DFT results

compound, space group, case, theory, computed band gap [eV], experiment
rhombohedral Cd2Li2NAs, R3m, at p = 15 GPa, PBEsol, 0.00, -
rhombohedral AlInO3, R32, constrained to the InGaO3 lattice, PBE, 1.89, -
In2GaP3, Imm2, -0.75% uniaxial strain along [100], GW (G0W0 from PBEsol), 1.66, -
Ba2CaWO6, Fm-3m, +0.8% biaxial strain in the (001) plane, HSE06@PBE, 4.56, "unstrained Ba2CaWO6 (I4/m): band gap = 3.6 eV (powder, diffuse reflectance)"
tetragonal Zr2HfSiO8, I-42m, -, PBEsol, 4.01, -
orthorhombic AlTaO4 (aluminum orthotantalate), Pbcn, +1.6% biaxial strain parallel to (010), r²SCAN, 3.79, -
SrMgSeTe, R3m, -, PBE0@PBE, 3.19, -
cubic BaTiO3, Pm-3m, +1.2% biaxial strain in the (111) plane, GW (G0W0 from PBEsol), 2.97, "unstrained BaTiO3 (Pm-3m): band gap = 3.41 eV (thermal gap from high-temperature equilibrium conductivity (above 600 C), conductivity minimum vs PO2)"